| crystal | symmetry | case | functional | calculated Eg [eV] | observed |
|---|---|---|---|---|---|
| TiHfCN | P4/mmm | +1.5% biaxial strain in the (001) plane, other dimensions held | DFT-PBE | 0.00 | - |
| ordered In0.5Ga0.5N | Cm | +1.6% uniaxial strain along [100] | PBE0@PBE | 1.85 | In0.5Ga0.5N (alloy, wurtzite, P63mc): band gap = 1.75 eV (film, 295 K, optical absorption) |
| TiSi2O6 | C222 | - | HSEsol | 6.00 | - |
| ordered AuGaS0.5Se1.5 | P3m1 | on the lattice of In2Ga2SSe3 | PBE+D3(BJ) | 0.00 | - |
| Na2HCl | R-3m | - | PBE+D2 | 4.21 | - |
| NbTi3O8 | C2/m | - | revTPSS | 0.00 | - |
| HfW2MoN4 | P-3m1 | +2.4% biaxial strain in the (11-20) plane | DFT-r2SCAN | 0.00 | - |
| SnO2 | P42/nmc | - | GW (G₀W₀@PBE) | 1.93 | SnO2 (phase not stated): band gap = 3.6 eV (macroscopic bulk) |
| SrPbZr2O6 | Pmm2 | - | GW (G₀W₀@PBEsol) | 4.32 | - |
| CdPbO2 | - | 2D sheet, -2% biaxial strain in its plane | rev-vdW-DF2 | 1.27 | - |
| Al2Sc2InGa2N7 | Imm2 | - | DFT-PBE | 1.22 | - |
| ordered PbGe0.5Sn0.5 | Pmm2 | - | DFT-PBEsol | 0.00 | - |